Within r²SCAN, Mg<sub>2</sub>Ga<sub>4</sub>Al [I4/mmm, No. 139] is found to have a shear modulus μ of 36 GPa and a Young's modulus of elasticity of 90 GPa.

sillimanite (Al2SiO5) [Pnma] (temperature: 300) was studied in Boltzmann equation in r²SCAN, where its average lattice thermal conductivity at room temperature from the Boltzmann transport equation with r2SCAN equals 18.59 W/m-K, its r2SCAN BTE phonon thermal conductivity κ<sub>ph</sub> in the direction of poorest heat conduction at room temperature equals 13.33 W/m-K, its ratio of κ<sub>L</sub> in the most conductive direction to that in the least conductive at room temperature (Boltzmann transport, r²SCAN) equals 2.13, its mean phonon Γ/ω at room temperature (r2SCAN BTE) equals 0.84 % and its relative coherence contribution to the lattice thermal conductivity at room temperature (BTE, r2SCAN) equals 4.13 %. In experiments on it, the thermal conductivity is 9.09 W/(m K) (sillimanite, polycrystal, 298 K).

Within PBEsol, with HSE06's band energies, InAlAs2 [R3m] (carriers: holes) is found to have a μ<sub>h</sub> (best axis, full matrix elements) of 580 cm²/Vs, a μ<sub>h</sub> ⊥ c (tetragonal, trigonal or hexagonal) of 580 cm²/Vs, a hole mobility parallel to the c axis of a uniaxial crystal of 120 cm²/Vs, a product of the hole mobility and the 3/2 power of the relative DOS effective mass of 98 cm²/Vs, a momentum scattering time of holes of 87 fs and a thermopower magnitude at a hole density of 10¹⁸ cm⁻³ from the same model of 330 μV/K.

CaGa<sub>3</sub>N<sub>3</sub> [R3m, No. 160] was studied in r²SCAN, where its E<sub>form</sub> equals -0.71 eV atom⁻¹.

Within HSE06, ordered Sn<sub>0.125</sub>Ge<sub>0.875</sub>Te [R3m, No. 160] is found to have a calculated bandgap energy of 0.55 eV.

Within r²SCAN, NaNbSiO<sub>5</sub> [P2<sub>1</sub>/c, No. 14] is found to have an E<sub>form</sub> of -2.86 eV atom⁻¹.

Within HSE06, HfB<sub>2</sub>O<sub>5</sub> [P2<sub>1</sub>, No. 4] (temperature: 300) is found to have a lattice contribution to the thermal conductivity at room temperature, maximum over all directions (Boltzmann transport, HSE06) of 17.39 W/m-K, a mean lattice contribution to the thermal conductivity at room temperature with all elements monoisotopic (Boltzmann equation, HSE06) of 14.81 W/m-K, a four-phonon scattering fraction for heat-carrying phonons at room temperature (BTE, HSE06) of 2.7 %, a phonon MFP at 50% of cumulative κ<sub>L</sub> at room temperature from the HSE06 Boltzmann transport equation of 126.8 nm, a lattice contribution to the a-axis thermal conductivity at room temperature (HSE06 + BTE) of 15.84 W/m-K and a lattice thermal conductivity κ<sub>b</sub> at room temperature from HSE06 BTE calculations of 16.73 W/m-K.

Within r²SCAN, W<sub>3</sub>Al [Pm-3n, No. 223] is found to have a shear modulus μ of 155 GPa and a Young's modulus of elasticity of 390 GPa.

Within r²SCAN, Li3O [R-3c] is found to have a magnetization M of 0.00 μB/atom.

BaCaAlTaO<sub>6</sub> [F-43m, No. 216] was studied in r²SCAN, where its density equals 6.65 g/cm^3, its ΔE vs. competing phases equals 63 meV per atom and its cohesion energy equals 6.55 eV atom⁻¹.

Within r²SCAN, 4H-Si is found to have a shear modulus μ of 68 GPa and a Young's modulus of elasticity of 165 GPa. Experimentally, Si (Fd-3m) has a shear modulus of 66.2 GPa and a Young's modulus of 179 GPa (single crystal, 298 K, whisker).

MoTc<sub>2</sub> [P-3m1, No. 164] was studied in r²SCAN+rVV10, where its density equals 10.98 g/cm^3, its ΔE vs. competing phases equals 113 meV per atom, its cohesion energy equals 6.32 eV atom⁻¹ and its D(E<sub>F</sub>) equals 1.03 per eV per atom.

LuSb3O6 [Pc] was studied in r²SCAN, where its cell volume per atom equals 15.2 A^3/atom.

Zr2CoNiGeSb [R3m] was studied in r²SCAN, where its E<sub>form</sub> equals -0.80 eV atom⁻¹.

ordered Sn<sub>0.1</sub>Ge<sub>0.5</sub>Si<sub>0.4</sub> [I-4, No. 82] (temperature: 300) was studied in HSE06, where its lattice contribution to the thermal conductivity at room temperature, maximum over all directions (Boltzmann transport, HSE06) equals 40.00 W/m-K, its mean lattice contribution to the thermal conductivity at room temperature with all elements monoisotopic (Boltzmann equation, HSE06) equals 46.94 W/m-K, its four-phonon scattering fraction for heat-carrying phonons at room temperature (BTE, HSE06) equals 7.4 %, its phonon MFP at 50% of cumulative κ<sub>L</sub> at room temperature from the HSE06 Boltzmann transport equation equals 674.2 nm, its lattice contribution to the a-axis thermal conductivity at room temperature (HSE06 + BTE) equals 40.00 W/m-K and its lattice thermal conductivity κ<sub>b</sub> at room temperature from HSE06 BTE calculations equals 40.00 W/m-K.

Sc<sub>4</sub>N<sub>3</sub> [R-3m, No. 166] was studied in PBEsol, where its electron-phonon resistivity at 300 K equals 17.8 μΩ-cm.

Within HSE06, Bi<sub>2</sub>OS<sub>2</sub> [P4/nmm, No. 129] is found to have a calculated bandgap energy of 1.31 eV. In the lab, it shows a band gap of 0.99 eV (tetragonal layered, CeOBiS2 type, powder, diffuse reflectance).

Ag2Be6GaAlO10 [P-3m1] was studied in r²SCAN, where its magnetization M equals 0.00 μB/atom.

MgSnSb2 [I-42d] (temperature: 600, bands: hse06, carriers: holes, doping: 19) was studied in AMSET without the carriers' screening of phonons (r²SCAN's bands fitted to HSE06's, with spin-orbit coupling), where its μ<sub>p</sub> at 600 K from AMSET equals 116 cm²/Vs, its AMSET-calculated p-type mobility at 600 K along the axis with the second-highest mobility equals 110 cm²/Vs, its polar optical phonon (POP) fraction of intrinsic hole scattering at 600 K equals 86 %, its 1/τ<sub>POP</sub> (holes, pure crystal, 600 K) equals 30.3 per ps, its AMSET carrier mobility at a p-type doping level of 10¹⁹ cm⁻³ and T = 600 K equals 79 cm²/Vs and its electrical conductivity σ computed with AMSET for 10¹⁹ cm⁻³ hole doping at 600 K equals 127 S/cm.

a CsDySb<sub>2</sub>Te<sub>5</sub>(001) slab [Pnma, No. 62] was studied in r²SCAN+rVV10, where its specific surface energy equals 0.28 J m⁻².

Within PBEsol, Y<sub>3</sub>As<sub>2</sub>Se [Immm, No. 71] is found to have a line resistivity at 8 nm linewidth and 300 K (square cross-section) of 30.5 μΩ-cm.

Y<sub>6</sub>IrO<sub>12</sub> [R-3, No. 148] was studied in r²SCAN, where its calculated bandgap energy equals 1.07 eV.

Within r²SCAN+rVV10, Na2ZnI4 [Pnma] is found to have an incompressibility of 15 GPa.

Ti5C4O [I4/m] was studied in r²SCAN, where its incompressibility equals 256 GPa.

Within HSE06, Y<sub>2</sub>O<sub>3</sub> [R-3, No. 148] is found to have a magnetization M of 0.00 μB/atom.

Within r²SCAN+rVV10, an InAl<sub>4</sub>BiSb<sub>4</sub>(11-23) slab [R3m, No. 160] is found to have a specific surface energy of 0.72 J m⁻².

Within r²SCAN, TiMoC<sub>2</sub> [P6<sub>3</sub>/mmc, No. 194] (spin-orbit: if heavy) is found to have an electrical resistivity due to phonon scattering at room temperature in the direction of highest conductivity (r²SCAN plus any spin-orbit coupling correction) of 42.78 μΩ-cm, a ρ<sub>max</sub>/ρ<sub>min</sub> over directions (r2SCAN, SOC-corrected where applicable) of 1.59, a ρ<sub>ph</sub>(77 K) from Ziman's formula (r2SCAN, with any SOC correction) of 2.52 μΩ-cm, a phonon-limited TCR at room temperature (r2SCAN, including any SOC correction) of 0.519 % per K, an electron transport relaxation time τ<sub>tr</sub> at room temperature (Drude model, r2SCAN, incl. any SOC correction) of 23.3 fs and a plasma frequency (r2SCAN, with any SOC correction) of 2.07 eV.

Sr<sub>2</sub>Te<sub>5</sub>F<sub>2</sub> [Cmcm, No. 63] was studied in rev-vdW-DF2, where its E<sub>form</sub> equals -1.64 eV atom⁻¹.

Within r²SCAN, Li<sub>3</sub>Y<sub>13</sub>O<sub>10</sub>N<sub>6</sub> [R-3m, No. 166] is found to have a reflectance contrast between polarisations at 633 nm of 71 points, an imaginary part of the interband dielectric function averaged over 800–2500 nm of 11.2, a spectrally averaged (700–1350 nm) volume-normalised absorption of a small nanosphere in water of 30.2 μm² per μm³ and a spectrally averaged (400–700 nm) volume-normalised absorption of a small nanosphere in water of 12.8 μm² per μm³.

ZnGaGeN<sub>3</sub> [Cc, No. 9] was studied in HSE06, where its cell volume per atom equals 11.4 A^3/atom.

Within HSEsol, BaPbHf2S6 [Pmn21] is found to have an E<sub>form</sub> of -1.66 eV atom⁻¹.

Within HSE06, La<sub>4</sub>O<sub>4</sub>(O<sub>2</sub>)<sub>3</sub> [C2/m, No. 12] is found to have a calculated direct band gap of 1.62 eV.